First-principles data

orthorhombic PbO in #64
functional: r2SCAN+rVV10
V/N: 22.0 Å^3/atom
lab value: PbO (P4/nmm): volume = 19.67 Å³/atom (182 K, diffraction)

tetragonal SnFeBa2O6 in #107
functional: DFT (r2SCAN)
V/N: 13.4 Å^3/atom

hexagonal Al2Pt6Si in #189
functional: DFT (r2SCAN)
V/N: 14.8 Å^3/atom

triclinic Co9Cu2O11 in #2
functional: DFT (r2SCAN)
V/N: 9.6 Å^3/atom

ZnBe2N2 in P2/m
functional: DFT (r2SCAN)
V/N: 8.2 Å^3/atom

tetragonal Mo2SrBaO8 in #82
functional: hybrid DFT (HSE06)
V/N: 15.8 Å^3/atom

HfNi2Zn in Fm-3m
functional: DFT (r2SCAN)
V/N: 13.6 Å^3/atom

orthorhombic CaO2H2 in #43
functional: r2SCAN+rVV10
V/N: 10.2 Å^3/atom
lab value: CaO2H2 (P-3m1): volume = 10.96 Å³/atom (diffraction)

hexagonal Al9Fe2Ba in #191
functional: DFT (r2SCAN)
V/N: 18.1 Å^3/atom

orthorhombic Mn2Fr9O2F9 in #44
functional: r2SCAN+U
V/N: 24.0 Å^3/atom

cubic AlPtY in #198
functional: DFT (r2SCAN)
V/N: 22.1 Å^3/atom

cubic Co3Fe5 in #229
functional: DFT (PBE)
V/N: 11.5 Å^3/atom

Cu3O4 in P21/c
functional: DFT (PBE)
V/N: 10.9 Å^3/atom

Ca2Ir2Si in C2/c
functional: DFT (r2SCAN)
V/N: 20.2 Å^3/atom
lab value: volume = 20.21 Å³/atom (diffraction)

orthorhombic Er3O4Br in #63
functional: DFT (PBE)
V/N: 17.0 Å^3/atom

cubic AlZrNi2 in #225
functional: DFT (PBE)
V/N: 14.4 Å^3/atom

hexagonal HgPb2F6 in #189
functional: r2SCAN+rVV10
V/N: 14.2 Å^3/atom

rhombohedral RuCrCl6 in #148
functional: r2SCAN+U
V/N: 23.3 Å^3/atom

Mo2CdAs2 in R-3
functional: r2SCAN+rVV10
V/N: 20.4 Å^3/atom

tetragonal SrLi2GeS4 in #121
functional: hybrid DFT (HSE06)
V/N: 21.0 Å^3/atom
lab value: volume = 20.73 Å³/atom (293 K, diffraction)

Li3MnFe2O6 in C2/m
functional: r2SCAN+U
V/N: 9.1 Å^3/atom

triclinic LiMnSO4F in #2
functional: DFT (r2SCAN)
V/N: 11.8 Å^3/atom

tetragonal Sn4RuLi in #140
functional: DFT (r2SCAN)
V/N: 20.7 Å^3/atom
lab value: volume = 20.43 Å³/atom (diffraction)

hexagonal SnPdDy in #189
functional: DFT (PBE)
V/N: 22.0 Å^3/atom
lab value: SnPdDy (Pnma): volume = 21.63 Å³/atom (diffraction)

cubic InPd2Tm in #225
functional: DFT (r2SCAN)
V/N: 18.6 Å^3/atom

cubic OsCrPb2O6 in #225
functional: DFT (r2SCAN)
V/N: 12.2 Å^3/atom

Cr3AlB4 in Pmmm
functional: DFT (PBE)
V/N: 8.7 Å^3/atom
lab value: volume = 8.83 Å³/atom (diffraction)

rhombohedral SrAl2O7B2 in #155
functional: r2SCAN+rVV10
V/N: 13.8 Å^3/atom
lab value: volume = 13.84 Å³/atom (diffraction)

cubic Cd4OF6 in #215
functional: DFT (r2SCAN)
V/N: 14.8 Å^3/atom
lab value: Cd4OF6 (P42/nmc): volume = 13.82 Å³/atom (293 K, diffraction)

tetragonal AlBe2LiTe4 in #121
functional: r2SCAN+rVV10
V/N: 25.6 Å^3/atom

rhombohedral HfMgP2 in #166
functional: hybrid DFT (HSE06)
V/N: 18.7 Å^3/atom

YScCo2Ge4 in Pmma
functional: DFT (r2SCAN)
V/N: 16.9 Å^3/atom